silver tetrachloroaurate in C2/m was studied in r2SCANh, where its theoretical smallest direct gap equals 1.851 eV. C₂₆H₁₈N₄Ni in Cmc2₁ (at 6 gigapascals) was studied in LDA, where its theoretical smallest direct gap equals 0.923 eV. Cl₂O₂Pb₂Zn in C2/m was studied in B1WC, where its theoretical smallest direct gap equals 3.606 eV. AsF₆Rh in R3̄ was studied in r²SCAN, where its theoretical smallest direct gap equals 1.945 eV. FSiSr in R3̄m was studied in MS2, where its theoretical smallest direct gap equals 1.649 eV. Within r²SCAN, GeO₈Ti₂Zr in Cm (at 10 gigapascals) is found to have a theoretical smallest direct gap of 3.465 eV. Within r2SCAN+D3(BJ), C₂H₆IAs in Pbca (cell parameters taken from C₂H₆ISb) is found to have a theoretical smallest direct gap of 3.242 eV. FeGeRuTi in F4̄3m was studied in PBE0, where its theoretical smallest direct gap equals 2.147 eV and its median energy of the optical transitions equals 4.772 eV. Ba₃GeO in Pnma (+2.4% [001]/[100] shear strain) was studied in HSE06, where its theoretical smallest direct gap equals 0.677 eV. As measured, Ba3GeO (Pnma) has an optical gap of 0.58 eV (at an unstated temperature, by diffuse reflectance, on a polycrystal). Within optB88-vdW, C2H4N4 in P21/c (at 1 GPa) is found to have a theoretical smallest direct gap of 5.028 eV. zinc disulfate in P1̄ was studied in DD-PBE0, where its theoretical smallest direct gap equals 9.309 eV. alpha-tin monoselenide in Pnma (+1.5% [001] uniaxial strain) was studied in HSE06, where its theoretical smallest direct gap equals 1.440 eV. Experiment gives unstrained SnSe (orthorhombic (GeS-type, Pnma)) a smallest direct gap of 1.07 eV (single crystal, 20 K, photoreflectance). CaHfLa₂O₆ in P6̄m2 was studied in HSE06, where its theoretical smallest direct gap equals 1.818 eV and its median energy of the optical transitions equals 9.945 eV. FrK2NbO4 in I-42m was studied in B3PW91, where its theoretical smallest direct gap equals 5.503 eV. Within r²SCAN, C2H4N2Se2 in P21/c (on the lattice of C2H4N2S2) is found to have a theoretical smallest direct gap of 1.979 eV. Within DD-RSH-CAM, C₄₆H₄₄N₆O₂ in P1̄ is found to have a theoretical smallest direct gap of 1.792 eV. Within M05-2X, InSSbSe₂ in P3m1 (-1% [112̄0] uniaxial strain) is found to have a theoretical smallest direct gap of 2.899 eV and a median energy of the optical transitions of 5.909 eV. Within BLYP, namansilite (MnNaO₆Si₂) ((001)-layered antiferromagnetic order) is found to have a theoretical smallest direct gap of 0.968 eV. HgF2 in P42/mnm was studied in HSE06, where its theoretical smallest direct gap equals 2.077 eV and its hole mass (harmonic mean over directions) equals 1.473 m_e. Cs₄K₂PSb in P6̄m2 was studied in SCAN0, where its theoretical smallest direct gap equals 1.562 eV. Ag₂Rb₂Se₄Zr in C222 (at 1 gigapascals) was studied in TASK, where its theoretical smallest direct gap equals 2.958 eV. Within SCAN+rVV10, O₄PtTi in Cmmm is found to have a theoretical smallest direct gap of 0.166 eV. CH3Cl3Sn in Pnma was studied in r2SCAN0, where its theoretical smallest direct gap equals 6.370 eV. Within HSE06, AsGa₃In₂P₄ in Cm (at 2 gigapascals) is found to have a theoretical smallest direct gap of 1.869 eV. BaGe₃O₄ in P6̄2c was studied in B3LYP, where its theoretical smallest direct gap equals 3.648 eV. BaCl₆Si in Fm3̄m was studied in RS-DDH, where its theoretical smallest direct gap equals 6.402 eV. Within r2SCAN+D3(BJ), TiSn2Se3S3 in R3 (on the lattice of HfSn2Se3S3) is found to have a theoretical smallest direct gap of 0.744 eV. AsCl₂FO in P2₁/c was studied in MN12-SX, where its theoretical smallest direct gap equals 5.159 eV. Within GW (G0W0@r2SCAN), silver thiogallate in R3̄m (+1.5% [112̄0]/[11̄00] shear strain) is found to have a theoretical smallest direct gap of 2.424 eV. Measurements on unstrained AgGaS2 (I-42d) find a band gap of 2.7 eV (77 K, photoluminescence excitation). Within HSE06+D3(BJ), GaIn₃S₄ in Cm (biaxially strained by +1% in the (100) plane) is found to have a theoretical smallest direct gap of 1.540 eV. CaCl₆Ti in R3̄ was studied in r²SCAN, where its theoretical smallest direct gap equals 2.459 eV. Within r²SCAN, Al₂As₂GaP in Imm2 (-3% (100) biaxial strain, out-of-plane dimension fixed) is found to have a theoretical smallest direct gap of 2.001 eV.